formula, space group, case, functional, remark, volume [A^3/atom], experimental value
RbLiZnO2, I-4m2, -, PBEsol, -, 13.8, -
AlB4N5, I-4m2, -, PBEsol, -, 6.7, -
TaNb3V6Al2, R3m, -, PET-OMat-S (machine-learned potential), -, 15.4, -
BeZn4Se4Te, Cm, -, r2SCAN, -, 22.6, -
LaCuGa2Al4, P4/mmm, -, optB86b-vdW, -, 18.6, -
MgRh5, P-62m, +1% (0001) biaxial strain, PBEsol, -, 14.1, -
Nb3In, Pm-3n, under 6 GPa, PBEsol, -, 17.6, Nb3In (Pm-3n) at ambient pressure: volume = 18.64 Å³/atom (diffraction)
GeSi5C5Sn, P3m1, +0.8% (0001) biaxial strain, TM, -, 12.6, -
tungsten dinitride, Fd-3m, +1.2% (001) biaxial strain, PBEsol, -, 26.0, unstrained WN2 (R-3m): volume = 13.18 Å³/atom (diffraction)
GaZn5, P-3m1, -, PBEsol, -, 14.7, -
magnesium telluride, P42/mnm, under 1.5 GPa, PET-MAD-S 1.6 (machine-learned potential), -, 33.8, MgTe (P63mc) at ambient pressure: volume = 33.00 Å³/atom (diffraction)
La3Zn2Al, P4/mmm, -, PBEsol, -, 25.5, -
indium vanadate, I41/a, -, MS1, -, 11.1, InVO4 (Cmcm): volume = 13.53 Å³/atom (diffraction)
MgTiCuZn, F-43m, +2% biaxial strain in the (110) plane, SevenNet-l3i5 (machine-learned potential), -, 15.9, -
Ru2ZnAl3, Cmmm, -, vdW-DF3-opt1, -, 13.6, -
InAlGa2S6, Cm, -, HSE06, -, 20.4, -
Hf2N2S, P-3m1, under uniaxial strain of +1.5% in the [0001] direction, PET-MAD-S 1.6 (machine-learned potential), -, 14.3, -
CdHg2Zn2Se5, R3m, -, PBEsol, -, 26.0, -
WNbS2Se2, Amm2, -, GFN1-xTB (tight binding), doubtful: it relaxed to a cell whose proportions differ from the given one's by over 8%, 17.3, -
NiInCu2, I-4m2, -, PBEsol, -, 13.2, -
CaIrAl4Si2, P4/mmm, -, HISS+SOC, -, 17.8, -
Ag2HgPbS2TeSe, P1, -, PBEsol, -, 27.5, -
Cs2CoS2F, P-3m1, under uniaxial strain of +2.25% in the [0001] direction, LDA, -, 20.8, -
Li3LaSb2, P-3m1, -, r2SCAN, -, 23.2, -
MgCN2, R-3m, -3% uniaxial strain along [11-20], LDA, -, 10.3, -
cesium hexafluorobromate, R-3m, -, HSE06, -, 19.5, CsBrF6 (R-3): volume = 17.48 Å³/atom (diffraction)
MgZnO2, P4/nmm, -, PBEsol, -, 9.5, -
Cs3F2I, P-3m1, -, SevenNet-0+D3(BJ) (machine-learned potential), -, 35.2, -
Fr2Ag3I2Br3, C2/m, -, PET-MAD-S 1.6 (machine-learned potential), -, 36.5, -
CaCd2GaAl, C2, -, PBEsol, -, 21.7, -
BiInSb2Te6, Imm2, -, HSE06, -, 31.9, -
Y2Sc3N5, R3m, -, MACE-MPA-0 (machine-learned potential), -, 16.2, -